formula & space group & case & method & formation energy per atom [eV/atom] & experiment \\
\hline
Li7Pt2Tm & R-3m, No. 166 & - & r2SCAN meta-GGA & -0.44 & - \\
Pb5Bi2O8 & P4mm & - & r²SCAN+rVV10 & -1.17 & - \\
BBe2C2Li & I4/mmm, No. 139 & - & r2SCAN meta-GGA & -0.14 & - \\
TiCrAs & I4/mmm & - & r2SCAN meta-GGA & -0.63 & - \\
Fe3Ni & R-3m & - & r2SCAN meta-GGA & -0.05 & - \\
γ-O5Ti3 & - & - & r²SCAN+U & -3.21 & O5Ti3 (monoclinic, C2/m): formation enthalpy = -2461 kJ/mol, or -3.188 eV/atom (298 K) \\
Co2O6Te & P42/mnm, No. 136 & - & r²SCAN+U & -1.18 & - \\
RhTe4 & Ccce, No. 68 & - & r²SCAN+rVV10 & 0.04 & - \\
PbPdY & F-43m, No. 216 & - & DFT (PBE) & -0.69 & - \\
Ge5La2Pt3 & Cmc21, No. 36 & - & r2SCAN meta-GGA & -0.82 & - \\
Y3ScO6 & R3 & - & r2SCAN meta-GGA & -3.81 & - \\
BaMn(CO3)F2 & P63/m & - & r2SCAN meta-GGA & -2.65 & - \\
CaAuZn & Pnma & - & r2SCAN meta-GGA & -0.66 & - \\
AuLiO8Te2 & C2/m, No. 12 & no spin & r2SCAN meta-GGA & -0.89 & - \\
B4MoSc & R-3m, No. 166 & - & r2SCAN meta-GGA & -0.70 & - \\
CaSiF6 & R-3 & no spin & r2SCAN meta-GGA & -3.77 & CaSiF6 (tetragonal): formation enthalpy = -2824 kJ/mol (298.15 K) \\
Br3C3N3O3 & Fmm2, No. 42 & - & rev-vdW-DF2 & -0.24 & - \\
LuO3Sm & Cm, No. 8 & - & DFT (PBE) & -3.43 & - \\
Cl2GaI5Pt2 & I41, No. 80 & - & r²SCAN+D4 & -0.46 & - \\
CPTi2 & P63/mmc, No. 194 & - & r2SCAN meta-GGA & -1.13 & - \\
LiMnTe2 & Cm, No. 8 & - & r2SCAN meta-GGA & -0.61 & - \\
LiBaBi & P-62m & - & r²SCAN+rVV10 & -0.98 & - \\
Ba2CdReO6 & Fm-3m & - & r2SCAN meta-GGA & -2.34 & - \\
F6InLuNe2 & Fm-3m, No. 225 & - & r2SCAN meta-GGA & -2.86 & - \\
BaMn2P4Sr & Amm2, No. 38 & - & r2SCAN meta-GGA & -0.97 & - \\
SrCa2Mn2O7 & I4/mmm & - & r2SCAN meta-GGA & -2.73 & - \\
SiU & Cmcm, No. 63 & - & r2SCAN meta-GGA & -0.23 & SiU (phase not stated): formation enthalpy = -20.2 kcal/mol (298 K) \\
O5Sr2W & C2/m, No. 12 & - & r2SCAN meta-GGA & -2.97 & - \\
Ni3Te4V & P-43m, No. 215 & - & r2SCAN meta-GGA & -0.26 & - \\
I10ThTl6 & P-1, No. 2 & - & r²SCAN+rVV10 & -0.90 & - \\
α-AlH4Na & - & - & r2SCAN meta-GGA & -0.21 & formation enthalpy = -116 kJ/mol \\
CsF6RbV2 & P-6m2, No. 187 & - & r2SCAN meta-GGA & -3.03 & - \\